Calculated properties

Formula	Space group	System	Theory	Theoretical electronic band gap [eV]	experimental value
Cu2NiPb	Fm-3m	-	PBEsol	0.00	-
Pt5NiSi3	Amm2	-	LDA	0.00	-
wolframite-type scandium orthotantalate	-	-4.5% equibiaxial strain in (001), other strain components zero	HSE06	5.79	-
2H-carborundum	P63mc	initialized in the wurtzite phase	PBE+D3(BJ)	2.27	band gap = 3.2 eV (2H)
ordered Cd0.5Zn0.5S0.5Se0.5	P3m1	+2.4% equibiaxial strain in (0001), other strain components zero	HSE06@PBE	1.88	Cd0.5Zn0.5S0.5Se0.5 (wurtzite, P63mc): band gap = 2.43 eV (film, 300 K, optical transmission)
HfTi2TaO8	Imm2	keeping the HfTi2VO8 lattice	PBEsol	0.00	-
SbInSeTe2	-	two-dimensional structure	HSE06	0.96	-
RuCoCu4Al6	P2/m	-	revPBE	0.00	-
ordered In0.5Ga0.5Se	-	two-dimensional structure, ε_biax = +1.2% in plane	HSE06@PBE	2.19	-
ordered InSe0.125S0.125Te0.75	Cmm2	-	PBEsol	0.00	-
BaTiO3	C2221	+1% uniaxial strain along [001]	WC	2.18	BaTiO3 (P4mm): band gap = 3.3 eV (n-type)
TeMoO6	P4/n	keeping the WMoO6 lattice	PBEsol	0.43	-
CsBaI3	Pm-3m	-	MS2	4.27	-
Ba2ZrTiO6	P4/mmm	-	PBEsol	1.83	Ba2ZrTiO6 (alloy, Pm-3m): band gap = 3.3 eV (diffuse reflectance)
ordered YSc2.5In0.5N4	Cmmm	-	PBEsol	0.39	-
zincblende indium monophosphide	-	shear strain of +1.2% between the [110] and [001] directions	HSE03	1.28	unstrained InP (sphalerite, F-43m): band gap = 1.35 eV (at Γ)
TaMoSe4	P-6m2	[11-20] axis strained uniaxially by +3%	rev-vdW-DF2	0.00	-
AuNiBi2	P-3m1	keeping the PdNiBi2 lattice	WC	0.00	-
Th2Zn17	R-3m	keeping the Th2Co17 lattice	LDA	0.00	-
boron nitride (BN)	P-6m2	+3% equibiaxial strain in (0001)	GW (G0W0 from LDA)	5.56	unstrained BN (P-6m2): optical gap = 6.04 eV (deep-UV cryogenic micro-photoluminescence of the exciton)
silver antimony diselenide (AgSbSe2)	P3m1	pressure: 4 GPa	r²SCAN	0.44	AgSbSe2 (Fm-3m) at ambient pressure: band gap = 0.58 eV (298 K)
Li2Pt5Zn5	Cmm2	-	PBE	0.00	-
InAl2N3	Cm	-	PBEsol	1.65	-
barium zinc fluoride (BaZnF4)	R-3m	-	HSE06@PBE	5.94	-
BAlP2	P-4m2	-	rVV10	0.87	-
HfTiZr2O8	I-42m	-1.5% uniaxial strain along [001]	PBE	3.36	-
cerium hexaboride (CeB6)	Pm-3m	[111] axis strained uniaxially by +0.5%	PBEsol+D3(BJ)	0.00	-
WPt6Al6	Cm	-1% equibiaxial strain in (001)	AM05	0.00	-
InAlB2N4	P3m1	-	HSEsol	1.99	-
ordered MoSe1.5Te0.5	P3m1	-1.5% equibiaxial strain in (0001)	HSE06@PBE	1.05	MoSe1.5Te0.5 (alloy, P63/mmc): optical gap = 1.42 eV (1 layer, photoluminescence peak)
Cu2SeBr2	Pmmm	-	r2SCAN+D3(BJ)	0.00	-
Mg2PCl	R3m	-	HSE06@PBE	1.06	-